TiMoGe2Si2 (C2) by r2SCAN+rVV10 => calculated bandgap 0.00 eV
InGaSeTe (R3m), sheet, 3 layers by HSE06 hybrid DFT => calculated bandgap 0.77 eV
KAgSb2S4 (C2), (100) surface, 17.1 Å film by r2SCAN meta-GGA => calculated bandgap 1.52 eV
ClCs6IO2 (P-6m2, No. 187) by HSE06@PBE => calculated bandgap 3.05 eV
brucite H2MgO2 (P-3m1), sheet, 1 layer by HSE06@PBE => calculated bandgap 4.97 eV
SiGeO4 (P21/c) by DFT (PBE) => calculated bandgap 2.65 eV
HgSe(10-10) surface (P3_221, No. 154), 12.4 Å thick film by HSE06@PBE => calculated bandgap 2.11 eV [experimental value: bulk HgSe (F-43m): band gap = 0.0 eV (zero-gap material)]
InS (P-6m2, No. 187), 2D sheet, 2-layer by r2SCAN+D3(BJ) => calculated bandgap 1.84 eV [experimental value: bulk InS (Pnnm): band gap = 1.9 eV (single crystal, 300 K, optical measurements)]
Ag4Br5Na(100) surface (C2/m, No. 12), 17.9 Å thick film by DFT (PBE) => calculated bandgap 0.73 eV
As2In4NP(11-20) surface (R3m, No. 160), 10.2 Å thick film by DFT (PBEsol) => calculated bandgap 0.40 eV
AlAs3GaIn(010) surface (Imm2, No. 44), 8.2 Å thick film by PBE+rVV10L => calculated bandgap 0.96 eV
orpiment (As2S3) (P2_1/c, No. 14), 2D sheet, 1-layer-thick film by DFT-LDA => calculated bandgap 2.14 eV [experimental value: bulk As2S3 (monoclinic, P21/c): band gap = 2.5 eV]
GeO8SiSn2 (Imm2, No. 44) by r2SCAN meta-GGA => calculated bandgap 2.06 eV
BrCl5Mg3, 2D sheet by HSE06 hybrid DFT => calculated bandgap 7.04 eV
2H-Si(10-10) surface, 6.6 Å thick hydrogen-passivated film by DFT (PBE) => calculated bandgap 1.14 eV [experimental value: bulk Si (4-layer polytype, P63/mmc): band gap = 1.2 eV (optical transmission)]
GeS2Sn(010) surface (Cm, No. 8), 5.8 Å thick film by r2SCAN meta-GGA => calculated bandgap 0.31 eV